crystal	symmetry	system	theory	remark	atomic volume [A^3/atom]	expt.
ordered Ge₀.₅Si₀.₅O₂	P-42₁m	-2.4% (100) biaxial strain	rigid-ion Morse (force field)	-	9	-
ordered In₀.₇₅Al₀.₂₅Sb	Cm	Cm configuration, 33% heteroatomic pairs	r2SCAN	-	34	-
ordered Ga₀.₅Al₀.₅P	P-4m2	uniaxial [100] strain of -1.5%	PBE+D3(BJ)	-	20	-
diamond-cubic Ge	Fd-3m	-	r2SCAN	-	23	volume = 22.63 Å³/atom (298 K, diffraction)
CCrNTi	P4/mmm	uniaxial [100] strain of -1%	PET-OMat-S (machine-learned potential)	not the ground state	9	-
body-centered cubic Ag	-	-	PBEsol	-	17	Ag (Fm-3m): volume = 17.05 Å³/atom (293 K, diffraction)
HfZr2N3	P-3m1	+0.5% uniaxial strain along [11-20]	r2SCAN	-	12	-
CaNS3	R-3	-	PBE+D3(BJ)	-	19	-
Ba₃CrO₆Zn	R-3c	-	PBE+U	-	15	-
AgCuIn₂	Pmm2	under 8 GPa pressure	MACE-MPA-0 (machine-learned potential)	-	18	-
Mn₂Ti	P6₃/mmc	+1% (0001) biaxial strain	PBE	-	13	unstrained Mn2Ti (P63/mmc): volume = 13.27 Å³/atom (diffraction)
BiNa₂NbO₆	R3	-	SevenNet-l3i5+D3(BJ) (machine-learned potential)	-	13	-